Calculated properties

Al4 Co3 Pt1 (P4/mmm, tetragonal) by r2SCAN meta-GGA → average volume per atom 12 A^3/atom
V3W2C2N3 (R3m) by SevenNet-l3i5 (machine-learned potential) → average volume per atom 9 A^3/atom
Al1 As3 In3 N1 (P3m1, trigonal), ε_biax = +2.4% in the (0001) plane by vdW-DF → average volume per atom 27 A^3/atom
Ag1 Cu1 Ge1 S3 (Cm, monoclinic), ε_biax = -0.75% in the (001) plane by DFT (PBEsol) → average volume per atom 20 A^3/atom
B4 magnesium oxide by DFT (PBEsol) → average volume per atom 12 A^3/atom [expt.: MgO (Fm-3m): volume 9.35 Å³/atom (300 K, diffraction)]
ZnAl2GeO6 (R3) by sX-LDA → average volume per atom 9 A^3/atom
Ruddlesden-Popper Ba2ZrO4 (I4/mmm, tetragonal) by rigid-ion Morse (force field) → average volume per atom 17 A^3/atom [expt.: volume 17.16 Å³/atom (diffraction)]
Ce3Co2Zn2 (C2/m), at 3 GPa by SOGGA → average volume per atom 18 A^3/atom
Ag2 Ga2 La1 (I4/mmm, tetragonal) by SG4 → average volume per atom 20 A^3/atom
ordered Mg0.5Cd0.5Zn2Rh4Sn (I4/mmm, tetragonal) by optPBE-vdW → average volume per atom 15 A^3/atom
Al1 Cu4 (I4/m, tetragonal) by PET-OMat-S (machine-learned potential) → average volume per atom 12 A^3/atom
ordered Cd0.375Hg0.625O (P1, triclinic), at 6 gigapascals by rev-vdW-DF2 → average volume per atom 14 A^3/atom